First-principles data

rock-salt sodium bromide by TPSS → atomic volume 27.2 Å3/atom; vs experimental value: volume = 26.64 Å³/atom (diffraction)
TiTaAl4 in Amm2 by SevenNet-l3i5 (machine-learned potential) → Hill-averaged shear modulus GH 40.21 GPa, Hill Young's modulus EH 109.0 GPa
antifluorite magnesium germanide, (311) surface, film thickness 9.6 Å by DFT (r2SCAN) → surface energy 1.31 J/m^2
AlCu in R-3m, #166, (10-10) surface, film thickness 6.4 Å by revPBE → density of states N(E) averaged over approximately EF ± 0.2 eV 0.315 states/eV per atom
AgAl3 in Cmmm, Cu substituting for Ag, 1 in 8 by DFT (r2SCAN) → density of states N(E) averaged over approximately EF ± 0.4 eV 0.342 states/eV per atom
Cu2As in P4/nmm, #129 by LDA+SOC → density of states N(E) averaged over approximately EF ± 0.2 eV 0.323 states/eV per atom
WMoC in Pna21, #33, (010) surface, film thickness 6.1 Å by optB88-vdW → density of states N(E) averaged over approximately EF ± 0.2 eV 0.726 states/eV per atom
Fe3Ni in Cmmm, #65, (010) surface, film thickness 5.8 Å by PET-OMat-S (machine-learned potential) → surface energy 2.36 J/m^2
BAs in P63/mmc, sheet, 1 layer by DFT (r2SCAN) (remark: doubtful: it includes the strain energy of another functional's geometry) → ΔEf 0.31 eV per atom
BaSrIrO4 in I4mm, #107 by r2SCAN+rVV10 (remark: doubtful) → density of states N(E) averaged over approximately EF ± 0.4 eV 0.420 states/eV per atom
HfTiN in Cmmm, (010) surface, 7.5 Å film by DFT (r2SCAN) → electron work function 3.57 eV
monoclinic Cr3Te4 by DFT (PBEsol) → shortest nearest-neighbor distance 2.670 angstrom
MgGeN2 (magnesium germanium nitride) in R-3m, #166, neutral nitrogen vacancy (VN), 28-atom supercell, elemental reference states by DFT (PBE) (remark: doubtful: it includes the strain energy of another functional's geometry) → ΔEf 3.35 eV
ordered In0.25Ga0.25Al0.5Sb in Cm, #8 by DFT (PBEsol) → ΔEf -0.09 eV per atom
CaSn in Cmcm, #63 by MACE-MPA-0 (machine-learned potential) → ΔEf -0.66 eV per atom; vs experimental value: formation enthalpy = -38 kcal/mol (298 K)
ordered Zr1.5Ti0.5N in Amm2, #38, (010) surface, film thickness 11.5 Å by DFT (PBEsol) (remark: doubtful: it includes the strain energy of another functional's geometry) → surface energy 2.48 J/m^2